[r²SCAN] Ca13Pr2 (P-1): volume = 42.4 Å³/atom
[PBEsol] Rb3Ta(O2)4 (I-42m): density = 4.73 g/cm³, energy above competing phases = 92 meV/atom
[r²SCAN+U] FeAl2O4 (I41/amd): density = 4.26 g/cm³, energy above competing phases = -7 meV/atom; vs experiment: FeAl2O4 (spinel (hercynite), Fd-3m): density = 4.2 g/cm³
[Boltzmann equation in r²SCAN+U, with Ga's mass set to 52] spinel CoGa2O4, temperature: 300, mass of: Ga, mass: 52.0 (remark: without scattering by spins): lattice thermal conductivity along b at 300 K by the Boltzmann equation in r2SCAN+U, with one element's mass changed = 24.67 W/(m K), lattice thermal conductivity along c at 300 K by the Boltzmann equation in r2SCAN+U, with one element's mass changed = 24.67 W/(m K)
[HSE06] Mg2 Si1 (Fm-3m, cubic), temperature: 300: lattice thermal conductivity in its best direction at 300 K by the Boltzmann equation in HSE06 = 11.63 W/(m K), mean lattice thermal conductivity with one isotope of each element at 300 K by the Boltzmann equation in HSE06 = 12.48 W/(m K), share of the heat-carrying phonons' scattering that is by four-phonon collisions at 300 K by the Boltzmann equation in HSE06 = 7.9 %, free path beyond which half of the heat is carried at 300 K by the Boltzmann equation in HSE06 = 26.4 nm, lattice thermal conductivity along a at 300 K by the Boltzmann equation in HSE06 = 11.63 W/(m K), lattice thermal conductivity along b at 300 K by the Boltzmann equation in HSE06 = 11.63 W/(m K); vs experiment: thermal conductivity = 8 W/(m K) (300 K, lattice part, approximate)
[Meep, on r²SCAN] GdCrO3 (Pnma), gap: own, wavelength: 193, period: 100, width: 30, height: 150: wire-grid extinction ratio at 193 nm = 35.4 dB, wire-grid transmittance at 193 nm = 29 %
[r²SCAN] Mg1 Zr2 (R-3m, rhombohedral): formation energy = 0.04 eV/atom
[HSE06] Al1 Bi1 Cd1 Te1 (R3m, rhombohedral): volume = 33.5 Å³/atom
[r²SCAN] Fe1 Ga1 Mn1(102) slab (P4/nmm, tetragonal): surface energy = 1.66 J/m2
[PBEsol] Zr3Ni3Sb4 (I-43d): bulk modulus = 135 GPa
[HSE06] Cd2 P2 Sr1 (P-3m1, trigonal): calculated least direct gap = 1.48 eV, calculated band gap with spin-orbit coupling = 1.46 eV, density = 5.18 g/cm³, energy above competing phases = -93 meV/atom; vs experiment: band gap = 1.29 eV (a direct gap, at 298 K, by photoluminescence, on a powder)
[strained cells' stresses (r²SCAN)] Ag2 In2 S5 Zn1 (C222_1, orthorhombic), temperature: 900, bands: hse06, carriers: holes, doping: 19: longitudinal modulus, as AMSET was given it = 88 GPa
[r²SCAN's bands fitted to HSE06's (with spin-orbit coupling)] Ba1 Bi2 O4 (C2/m, monoclinic): band gap of the bands used, in HSE06 with spin-orbit coupling = 3.78 eV
[r²SCAN] Al3 Nb12 Ta1(010) slab (Pmmm, orthorhombic): surface energy = 2.37 J/m2
[r²SCAN] beta-Sn(301) slab (I4_1/amd, tetragonal) (remark: perhaps lowered by a distortion): surface energy = 0.49 J/m2; vs experiment: Sn (I41/amd): mean surface energy = 0.685 J/m² (in Sn vapour, wire stretching)
[r²SCAN+rVV10, without spin-orbit coupling, at 300 K] LaY3S6 (P21/m): density-of-states mass of the electrons = 0.81 mₑ, density-of-states mass of the holes = 0.85 mₑ
[r²SCAN with the coupling to phonons] Ca1 Ga1 N1 (P4/nmm, tetragonal): Sommerfeld coefficient γ in r2SCAN = 1.27 mJ/(mol K²)
[r²SCAN] SrY2Se4 (Pnma): bulk modulus = 55 GPa
[Boltzmann equation in the hybrid HSE06] delafossite AgScO2 (R-3m, rhombohedral): ratio of the best direction's lattice thermal conductivity to the worst's at 300 K by the Boltzmann equation in HSE06 = 1.47, lattice thermal conductivity in its worst direction at 300 K by the Boltzmann equation in HSE06 = 21.70 W/(m K), mean width of the phonons, as a share of their frequency, in HSE06 at 300 K = 2.0 %, mean lattice thermal conductivity at 300 K by the Boltzmann equation in HSE06 = 25.12 W/(m K)
[HSE06] Ba6YMn(BO3)6 (P-1), temperature: 300: share of the heat-carrying phonons' scattering that is by four-phonon collisions at 300 K by the Boltzmann equation in HSE06 = 6.7 %, free path beyond which half of the heat is carried at 300 K by the Boltzmann equation in HSE06 = 36.6 nm
[PBEsol] Sb3 Te1 Y4 (Pmmm, orthorhombic): formation energy = -1.29 eV/atom
[r²SCAN] chalcopyrite MgGeP2: lattice thermal conductivity in its best direction at 300 K by the Boltzmann equation in r2SCAN = 25.86 W/(m K), rise in the lattice thermal conductivity in r2SCAN at 300 K with one isotope of each element = 5.6 %
[r²SCAN+rVV10] antifluorite Li2Te: shear modulus = 20 GPa, Young's modulus = 49 GPa
[r²SCAN+rVV10] Ca3 O12 Ti4 Y1(12-1) slab (Pm, monoclinic): surface energy = 1.55 J/m2